Simulation summary

intermetallic PrCu₃Ga₂ [Cmmm] was studied in DFT-r2SCAN, where its formation enthalpy equals -0.40 eV atom⁻¹.
Within r2SCAN, harmonic, Sr₃Ga₂O₆ (strontium gallium oxide) [I4/mmm] is found to have a r2SCAN wavenumber of the lowest Γ-point optical phonon (negative when imaginary) of 86 cm^-1, an ω_max(Γ) (r2SCAN, no LO-TO splitting) of 652 cm^-1, a softest cell-doubling zone-boundary phonon in r2SCAN (imaginary frequencies given as negative) of 52 cm^-1, a wavenumber of the largest imaginary mode at the r²SCAN level (written as negative, 0 if absent) of 0 cm^-1, a highest phonon frequency calculated with r2SCAN of 696 cm^-1 and an average phonon frequency ⟨ω⟩ calculated with r2SCAN of 290 cm^-1.
Within DFT-r2SCAN, orthorhombic calcium zirconate [Pnma] is found to have a Fröhlich coupling constant for electrons of 2.77, a large electron polaron binding energy of 213.4 meV, an electron large-polaron effective mass of 1.644 m_0, a dimensionless Fröhlich parameter α (holes) of 3.83, a hole Fröhlich polaron binding energy E_pol of 303.0 meV and a high-frequency dielectric constant ε∞ used in the polaron model of 4.27.
Within r2SCAN+rVV10, V₃O₂Te₄ [C2/m] is found to have a formation enthalpy of -1.10 eV atom⁻¹.
intermetallic LaNi₂In₂ [C2/m] was studied in r2SCAN+rVV10, where its formation enthalpy equals -0.45 eV atom⁻¹.
Within DFT-r2SCAN, Ta₄Al₂C (tantalum aluminum carbide) [Fd3̄m] is found to have a calculated band gap of 0.00 eV.
intermetallic La₃Tb [I4/mmm] was studied in DFT-r2SCAN, where its bulk modulus B equals 26 GPa.
The (001) surface of Li8Nb2O9 [P-1] was studied in DFT-r2SCAN, where its surface energy σ equals 0.98 J/m².
Mn₂Fe(CN)₆ (manganese ferrocyanide) [P3̄1m] (temperature: 1000) was studied in PET-OMat, by classical dynamics, where its mean linear thermal expansion coefficient from 300 to 1000 K by molecular dynamics with a universal interatomic potential equals 15.5 10⁻⁶/K.
Within DFT-r2SCAN, Ca2YSbO6 [P21/c] is found to have an electronic contribution to the dielectric constant from r2SCAN of 3.70.
Within DFT-r2SCAN, MnCo₃Ge₂ (manganese cobalt germanide) [P3̄m1] is found to have a Wulff shape elongation of 1, a flatness of the equilibrium crystal shape of 1.26, an area-averaged γ of the equilibrium crystal shape (ECS) of 1.53 J/m², a formation energy of a 5-nanometer particle of -0.017 eV atom⁻¹ and a sphericity of the Wulff shape of 0.91.
LiNiBO₃ (lithium nickel borate) [P6̄] was studied in r2SCAN+U, where its density equals 3.71 g/cm3 and its energy relative to the most stable decomposition products equals 35 meV per atom.
Within DFT-r2SCAN, the (001) face of CuIn₃P₂S₂ [P4̄m2] is found to have an ionization potential of 6.29 eV.
The (331) surface of DyPdCu4 [F-43m] was studied in DFT-r2SCAN, where its surface energy σ equals 1.68 J/m².
Within DFT-PBEsol, the (211) surface of PtBiSb [P213] is found to have a surface energy σ of 0.94 J/m².
Within DFT-HSE06, ZnAlSbTe [Pmm2] is found to have a calculated smallest valence-to-conduction band separation at the same k-point of 1.55 eV and a calculated fundamental gap including spin–orbit effects of 1.18 eV.
The (101̄1) face of intermetallic HfTi₂ [P6/mmm] was studied in DFT-r2SCAN, where its molecular H₂O adsorption energy (DFT, r2SCAN) equals -1.08 eV.
Tl₂BiAs (thallium bismuth arsenide) [I4̄2d] was studied in r2SCAN+rVV10, where its net magnetic moment μ equals 0.00 μB per atom.
Within DFT-r2SCAN, an interstitial F atom in BaGdO₂ (barium gadolinium oxide) [R3̄m] is found to have a binding energy of an extra fluorine atom to the host lattice of 4.77 eV, a change in cell volume induced by one extra fluorine atom of 14.2 Å³ and a change in total magnetization of the cell upon insertion of one F atom of 0.15 μB.
Within DFT-r2SCAN, CuMg₂IrO₆ (copper magnesium iridium oxide) [P2₁/c] is found to have a formation enthalpy of -1.61 eV atom⁻¹.
Within r2SCAN+rVV10, CdHCl₃ [P2₁/m] is found to have a density of 3.34 g/cm3, an energy relative to the most stable decomposition products of 15 meV per atom and an E_coh per atom of 2.62 eV atom⁻¹.
Within HSE06+D3, NaInTe₂ (sodium indium telluride) [I4/mcm] is found to have a calculated smallest valence-to-conduction band separation at the same k-point of 1.52 eV, a calculated fundamental gap including spin–orbit effects of 1.19 eV, a density of 5.72 g/cm3 and an energy relative to the most stable decomposition products of -35 meV per atom.
CdSnSbP [Cc] was studied in G0W0 with spin-orbit coupling, where its calculated band gap equals 0.44 eV.
The (101) face of TiVO₄ (titanium vanadium oxide) [C222₁] (on: cation, u: V 3.5) was studied in r2SCAN+U with 3.5 eV on V (remark: with the H2O split), where its H₂O adsorption energy at a metal or metalloid cation site equals -0.86 eV and its cation-site adsorption energy of H₂O relative to that of NH₃ equals 0.19 eV.
Within the study of doping limits (r2SCAN+rVV10, against HSE06's band edges), Pt₃P₂S₈ [P3̄m1] is found to have an n-type pinning energy below the CBM of 0.92 eV.
Within DFT-r2SCAN, Sc₃₂IrSb₃₁ (scandium iridium antimonide) [Im3̄m] is found to have a net magnetic moment μ of 0.00 μB per atom.
TbBiO₂Cl₂ [P4mm] was studied in r2SCAN+rVV10, where its formation enthalpy equals -2.53 eV atom⁻¹.
Within DFT-r2SCAN, the (211) face of Sc₂PdGe (scandium palladium germanide) [Fm3̄m] is found to have a surface energy σ of 1.27 J/m².
MnCd₁₅Sn₁₆As₂₄P₈ [P1] was studied in r2SCAN+rVV10, where its formation enthalpy equals -0.18 eV atom⁻¹.
The (211) surface of La4Ge2Bi [I-42d] was studied in r2SCAN+rVV10, where its surface energy σ equals 1.01 J/m².
intermetallic HgSnBi₂ [I4̄2d] was studied in r2SCAN+rVV10, where its net magnetic moment μ equals 0.00 μB per atom.
Experiment gives ZnO (P63mc) a volume of 11.90 Å³/atom (293 K, diffraction). h-BN-type zinc oxide [P6₃/mmc] was studied in r2SCAN+rVV10, where its cell volume per atom equals 11.2 Å^3/atom.